Calculated properties

Calculations on the titanium molybdenum silicide Ti3MoSi2 [#42] (uniaxially strained by -1% along [010]) with MS-B86bl yield an average volume per atom of 15 Å³ per atom.
With DFT-r2SCAN, we obtain for Ga2AlAsN2 [P3m1] an average volume per atom of 14 Å³ per atom.
Calculations on AlScCu2O2Te2 [P4mm] with DFT-HSE06 yield an average volume per atom of 16 Å³ per atom.
Calculations on TiTa2GeSi5 [#5] with DFT-PBEsol yield an average volume per atom of 14 Å³ per atom.
Calculations on the gallium aluminum phosphide GaAl2P3 [#71] with SG4 yield an average volume per atom of 16 Å³ per atom.
With DFT-r2SCAN, we obtain for CsCdP [P63/mmc] an average volume per atom of 33 Å³ per atom.
Calculations on the zirconium indium nitride Zr3InN [#47] with SCAN yield an average volume per atom of 19 Å³ per atom.
With r2SCAN+SOC, we obtain for In2PSb [R3m] (at 6 GPa) an average volume per atom of 28 Å³ per atom.
With B3PW91, we obtain for the cesium thallium indium chloride CsTl2InCl6 [#146] an average volume per atom of 37 Å³ per atom.
Calculations on the strontium titanium fluoride SrTiF6 [#166] (-1.5% (0001) biaxial strain) with MACE-MPA-0 (machine-learned potential) yield an average volume per atom of 14 Å³ per atom.
With DFT-HSE06, we obtain for the barium platinum arsenide BaPtAs2 [#63] an average volume per atom of 23 Å³ per atom.
With DFT-PBEsol, we obtain for the magnesium sulfide MgS [#160] an average volume per atom of 23 Å³ per atom. When MgS (Fm-3m) is measured, the volume is 17.61 Å³/atom (diffraction).
With DFT-r2SCAN, we obtain for AgLi5H4At2 [#21] an average volume per atom of 16 Å³ per atom.
With AM05, we obtain for Cu3Rh [Immm] an average volume per atom of 12 Å³ per atom.
Calculations on CdAg2SiSe4 [#121] (uniaxially strained by +1% along [001]) with DFT (LDA) yield an average volume per atom of 24 Å³ per atom.
With DFT-HSE06, we obtain for the barium gold copper phosphide Ba2AuCuP2 [#187] an average volume per atom of 25 Å³ per atom.